Simulation summary

Formula	Symmetry	Method	Result	experiment
GeMn2O6	Pbcn, No. 60	r2SCAN	density 5.66 g/cm³; energy above competing phases 28 meV/atom; cohesive energy 4.96 eV/atom	-
NaPtAsS2	P21	r2SCAN+rVV10	computed band gap 1.9 eV	-
Cd4S2SeTe	I-42m, No. 121	r2SCAN+rVV10	density 5.33 g/cm³; energy above competing phases 24 meV/atom; cohesive energy 2.76 eV/atom	-
pyrite-type platinum diantimonide	-	r2SCAN+rVV10	energy of formation -0.5 eV/atom	formation enthalpy = -159.6 kJ/mol (powder, high-temperature direct synthesis calorimetry)
orthorhombic ZnSnN2	Pna21	r2SCAN	energy of formation -0.1 eV/atom	-
MoO6Te	P21/c, No. 14	r2SCAN	density 5.49 g/cm³; energy above competing phases 14 meV/atom; cohesive energy 4.60 eV/atom	-
GaPd3Sc2	P-3m1, No. 164	r2SCAN	energy of formation -0.9 eV/atom	-
ThMg34B70	P6/m	PBEsol	net moment 0.0 μB/atom	-
KCuTiS3	Cmcm	HSE06	computed least direct gap 0.59 eV	-
CuLuSe2	P63mc, No. 186	DD-r2SCANH with spin-orbit coupling	computed band gap 2.0 eV	-
Ir4Mn	P21/c, No. 14	r2SCAN	shear modulus 184 GPa; Young's modulus 459 GPa	-
AlAsO4	R-3	r2SCAN+rVV10	electrons' distance to the next band at their edge 1.93 eV; holes' least distance to the next band, among the states near their edge 0.46 eV; hole mass in the lightest direction 3.37 mₑ; hole mass in the heaviest direction 18.15 mₑ; distance from the holes' edge to the other spin's 0.00 eV; holes' distance to the next band at their edge 0.89 eV	-